Simulation summary

HSE gives Al2Si2O7 [No. 162] a static dielectric constant κ of 5.7.

GW (G0W0 from r2SCAN) predicts that In3Te4Cl [No. 8] (start: r²SCAN) has a calculated band-gap energy of 1.53 eV.

r2SCAN+U gives MnCoCa2O6 [No. 148] a crystal density of 4.70 g/cm³ and a formation energy ΔE_cp relative to the most competing phases of 84 meV/atom.

r2SCAN+rVV10 gives Li2PrBr3 [R3m] a crystal density of 4.81 g/cm³, a formation energy ΔE_cp relative to the most competing phases of 32 meV/atom and a DOS at the Fermi level of 0.07 per eV per atom.

phonons alone in r2SCAN, at 300 K gives AlPtMgLi [No. 216] an electron mean free path λ at 300 K (r2SCAN) of 15.8 nm.

In the lab, WSe2 (1H monolayer, P63/mmc) shows a hole mass of 0.4 m_e (monolayer, doped, scanning SET compressibility). r²SCAN predicts that 2H-tungsten(IV) selenide [No. 194] has a largest principal effective mass of holes of 1.01 m0, a vertical energy spacing from the valence band edge to the next band below of 1.07 eV, a closest approach in energy of the next band to the lowest conduction band in the vicinity of the CBM of 0.65 eV, a smallest energy separation to the next band among states near the valence band maximum of 0.37 eV and an avg. in-plane m_h* from r2SCAN of 0.77 m0.

r²SCAN predicts that BiAsO4 [I41/amd] has a net magnetic moment μ of 0.00 Bohr magnetons per atom.

isotropic Eliashberg theory in r2SCAN predicts that Pb3MgLi2 [No. 164] has a superconducting critical temperature T_c from the isotropic Eliashberg equations of 3.1 K.

linear response in PBEsol predicts that Pb2NbHf3C2 [No. 156] has an electron-phonon interaction constant λ of 0.50.

r2SCAN, of the electrons alone, at long wavelengths predicts that BiYPbSe4 [No. 10] has a refractive index of 3.683 and an optical birefringence of 0.115.

r2SCAN+rVV10 predicts that tetragonal bismuth(III) oxyiodide [No. 129] has a largest principal effective mass of holes of 8.50 m0, a vertical energy spacing from the valence band edge to the next band below of 0.17 eV, a closest approach in energy of the next band to the lowest conduction band in the vicinity of the CBM of 0.63 eV, a smallest energy separation to the next band among states near the valence band maximum of 0.00 eV and a mean in-plane effective mass of holes m_h* of 0.51 m0.

r2SCAN+D4 gives UOCl4 [No. 87] a heat of formation of -2.12 eV per atom.

r2SCAN+rVV10 gives Ba2GeP [No. 62] a net magnetic moment μ of 0.00 Bohr magnetons per atom.

r²SCAN predicts that ScAl2Ge2 [P-3m1] has a net magnetic moment μ of 0.00 Bohr magnetons per atom.

r²SCAN gives BaGe4 [I4/mmm] a heat of formation of -0.23 eV per atom.

r²SCAN gives KSnGeH [R3m] a heat of formation of -0.19 eV per atom.